monoclinic AuSnSbTe3 (010) surface [P21/m], 6.4 Å thick by vdW-DF2 → CBM depth below vacuum 4.32 eV
Au3InGaSb, (100)-oriented film, thickness t ≈ 8 Å (ordered-cell indices), Cd substitution at the outermost In sites by PBEsol → density of states N(E) averaged over approximately E_F ± 0.2 eV 0.246 states/eV per atom
monoclinic Ba2VO4 [P21/c] by HSE06 → a 6.144 Å, b 7.668 Å, unit-cell edge length c 11.64 Å, conventional unit cell angle β 117.6 deg; vs observed: a = 6.019 Å (powder, Guinier XRD, on the paper's own axes)
orthorhombic Zr3Ni4Si4 [Immm] by MACE-MPA-0 (machine-learned potential) → average volume per atom 14.4 Å³ per atom
tetragonal Sr2NiH5 (100) surface [I4mm], 10.3 Å thick by SOGGA → density of states N(E) averaged over approximately E_F ± 0.2 eV 0.335 states/eV per atom
YMnAu4, (110) film, about 8 Å thick by AM05 → vacuum work function 3.76 eV
cubic TiNbCo6 [Fm-3m], neutral Co vacancy, 32-atom supercell, elemental reference states by HSE06 (remark: doubtful: it includes the strain energy of another functional's geometry) → E_form -7.08 eV
tetragonal Ca4Bi2O [I4/mmm], Se at the O position, substituted fraction x = 1/5 by HSE06 → calculated largest energy gap near the Fermi level 1.477 eV, calculated energy gap between occupied and unoccupied states 1.477 eV